Simulation summary

HSE06 gives lithium indium sulfide (LiInS2) (space group #33) (r²SCAN-relaxed geometry) a calculated least direct gap of 3.32 eV. Measurements on it find a band gap of 3.72 eV (orthorhombic wurtzite-type (beta-NaFeO2 type), single crystal, 80 K, optical absorption edge).
PBE+D3 gives Li2EuGeS4 (space group #121) an energy of formation of -1.3 eV per atom.
r²SCAN0 gives TbN (space group Fm-3m) an energy of formation of -1.9 eV per atom. When TbN (Fm-3m) is measured, the formation enthalpy is -350 kJ/mol (powder, 298 K, oxide melt solution calorimetry).
rVV10 predicts that CoGa3 (space group #136) has a volume of 16 Å³ per atom. Measurements on it find a volume of 15.64 Å³/atom (diffraction).
HSE06+D3 gives α-Bi2O2(SeO3) a lattice constant a of 11.319 Å, a lattice constant b of 16.158 Å and a lattice constant c of 5.437 Å. Measurements on it find a = 11.425, b = 16.244, c = 5.487 Å (293 K, diffraction, on the paper's own axes).
r²SCAN+rVV10 gives Au2HfAl (space group Fm-3m) a cohesive energy of 5.04 eV per atom.
PBE+D3 predicts that Li2Mo2O5(SeO3)2 (space group Pmn21) has a calculated band gap of 2.4 eV.
r²SCAN+D4 gives TmPt2 (space group #227) a lattice constant a of 7.566 Å. Experimentally, it has a = 7.556 Å (diffraction).
LAK predicts that Ta (space group Im-3m) has a longitudinal speed of sound of 4.21 km/s, a transverse speed of sound of 2.03 km/s and a Debye temperature of 253 K. When Ta (Im-3m) is measured, the longitudinal speed of sound is 4100 m/s (bcc), the transverse speed of sound is 2036 m/s (293 K) and the Debye temperature is 240 K (calorimetric, limit at 0 K).
HSEsol predicts that C14 ScFe2 (space group P63/mmc) has a lattice constant a of 5.063 Å and a lattice constant c of 8.135 Å. In experiments on ScFe2 (P63/mmc), a = 4.974, c = 8.135 Å (300 K, powder XRD).
AM05 gives Pr3Ga3Ge2O10S3 (space group P-62c) a volume of 15 Å³ per atom.
optB88-vdW predicts that alpha-KLuW has a lattice constant a of 10.688 Å, a lattice constant b of 10.287 Å, a lattice constant c of 7.512 Å and a cell angle β of 130.82 degrees. In experiments on it, a = 10.576, b = 10.214, c = 7.487 Å (single crystal, single-crystal X-ray diffraction, on the paper's own axes).